First-principles data

B1 yttrium nitride, -0.75% axial strain in the [001] direction by GGA-PBEsol → volume per atom 14.2 Å³ per atom [expt.: unstrained YN (Fm-3m): volume = 14.65 Å³/atom (diffraction)]
Ti4VIn3 (I4/mmm), +3% uniaxial strain along [100], other dimensions held by r²SCAN → computed energy band gap 0.00 eV
LaAu intermetallic (No. 166) by GGA-PBEsol → heat of formation -0.64 eV atom⁻¹
IrRh₃Ni₁₂ intermetallic (No. 44) by GGA-PBEsol → heat of formation 0.36 eV atom⁻¹
Zn₂CdSTe₂ (No. 21), (001)-plane biaxial strain: +1% by r²SCAN → volume per atom 25.0 Å³ per atom
ordered Mg₀.₂₅Zn₀.₇₅Se₀.₂₅Te₀.₇₅ (No. 38) by HSE → heat of formation -0.73 eV atom⁻¹
ordered La₃In₀.₅Ga₀.₅ (No. 187), P = 3 GPa by HSE → density of states within about 0.2 eV of the Fermi energy 0.875 states/eV per atom
tantalum antimonide (Ta₅Sb) (No. 189) by GGA-PBEsol → frequency of the lowest Γ-point optical mode (negative values denote imaginary frequencies) 40.40 cm^-1